crystal	space group	system	lab value	theory	result
Ga8P4As3Sb	P3m1	-1% uniaxial strain along [11-20]	-	DFT (PBEsol)	mean atomic volume 21.9 A^3/atom
Sn2Ge2Si3	R3m	+1.6% biaxial strain in the (0001) plane, other dimensions held	-	DFT (r2SCAN)	mean distance to the closest neighbouring atom 2.478 Å; minimum distance from Ge to its nearest neighbors 2.398 Å; longest Ge bond length in the first coordination shell 2.652 Å
CdHfF6	Fm-3m	-	-	hybrid DFT (HSE06)	optical absorption threshold at 10 per micron 9.018 eV; reflectance at 589 nm 2.439 %; n(589 nm) 1.370; optical extinction coefficient at a wavelength of 589 nm 0.000; n(193 nm) 1.456; optical extinction coefficient at a wavelength of 193 nm 0.000
Hf5Ga3	P63/mcm	-	volume = 19.48 Å³/atom (diffraction)	optB86b-vdW	mean atomic volume 19.3 A^3/atom
MnNiSn	F-43m	-	-	DFT (r2SCAN)	net magnetic moment μ 1.24 μB/atom
ScHfAl4	F-43m	-	-	DFT (PBEsol)	lowest q = 0 optical phonon frequency ν_opt (minus sign if imaginary) 145.4 cm^-1; reflectance at 589 nm 64.40 %; n(589 nm) 3.850; optical extinction coefficient at a wavelength of 589 nm 4.442; n(193 nm) 0.875; optical extinction coefficient at a wavelength of 193 nm 2.949
Ti6Co5Ni	Immm	-	-	EAM (force field)	G_H 31.45 GPa; Hill-averaged Young's modulus 87.26 GPa; ν (Hill average) 0.387; v_L (polycrystal) 5.227 km/s; speed of sound (shear waves, polycrystal) 2.243 km/s; θ_D from elastic constants 311.8 K
CoAg2Cu3Sn6	P3m1	-	-	MACE-MPA-0 (machine-learned potential)	mean atomic volume 20.4 A^3/atom